DFT results

crystal; space group; case; method; remark; result; observed
AgCuCl₂; No. 115; -; MS2; -; volume 23 Å³/atom; -
NbPtSe₂Te₂; No. 156; -; PBE+D3(BJ); -; density of states within about 0.2 eV of the Fermi level 0.566 states/eV per atom; -
fcc Ir; Fm-3m; -; PET-OMat-S (machine-learned potential); -; "shear modulus (Hill average) 214.3 GPa; Young's modulus (Hill average) 529.8 GPa; elastic constant C11 558.2 GPa; elastic constant C12 222.5 GPa; elastic constant C44 252.3 GPa; Poisson's ratio (Hill average) 0.236"; shear modulus = 209 GPa (fcc), Young's modulus = 517 GPa (polycrystal, annealed), C11 = 600 GPa (fcc, single crystal, 298 K), C12 = 249 GPa (fcc), C44 = 270 GPa (0 K), Poisson's ratio = 0.26
Ti₇HfSi₇Ge; No. 6; -; r²SCAN; -; "shortest distance from Ge to its first shell of neighbours 2.467 Å; longest distance from Ge to its first shell of neighbours 2.829 Å"; -
NiPdCoFe; No. 47; -; PBE; doubtful; mean Fermi velocity 3.717 10⁵ m/s; -
Cs2ThF6; P-62m; -; LAK; -; mean electron effective mass 1.22 m_e; -
NbTaSe₅; No. 6; -; r²SCAN; -; density of states within about 0.2 eV of the Fermi level 0.587 states/eV per atom; -
CuRh2O4; Fd-3m; +1.5% uniaxial strain along [110]; AM05; doubtful; "density of states within about 0.4 eV of the Fermi level 0.653 states/eV per atom; spin polarisation near the Fermi level -16.84 %"; -